Calculated properties

Q: What does PET-OMAD-S (machine-learned potential) give for ScBiO4 (#65)?
A: The K_0 is 153 GPa.

Q: What does SCAN+rVV10 give for Hf3Ru2Cu (P4/mmm) (remark: doubtful: it includes the strain energy of another functional's geometry)?
A: The enthalpy of formation is -0.68 eV per atom.

Q: What does WC give for MnGaF6 (#148) (remark: doubtful: it includes the strain energy of another functional's geometry)?
A: The enthalpy of formation is -2.52 eV per atom.

Q: What does SevenNet-0 (machine-learned potential) give for TiTa2VC3 (#160) (remark: doubtful: the cell is unstable against strain in DFT)?
A: The K_0 is 188 GPa.

Task: estimate the PBEsol result for orthorhombic InVO4 (remark: without LO-TO splitting).
Answer: highest phonon wavenumber at q = 0 (without LO–TO splitting) 933 1/cm
When it is measured, the highest zone-centre phonon is 918 cm⁻¹ (Raman).

Q: What does r²SCAN give for BaNi2P2 (#139)?
A: The V/N is 18.4 A^3/atom.

Task: estimate the PBEsol result for ordered Ga0.5Al0.5N (#160) (under uniaxial strain of +1% in the [11-20] direction).
Answer: E_strained − E_unstrained 0.959 meV atom⁻¹ and axial stress under uniaxial loading (tensile positive) 2.877 GPa

Task: estimate the HSE06 result for Li2CdI4 (#111) (+2.4% biaxial strain parallel to (001)).
Answer: theoretical energy band gap 3.65 eV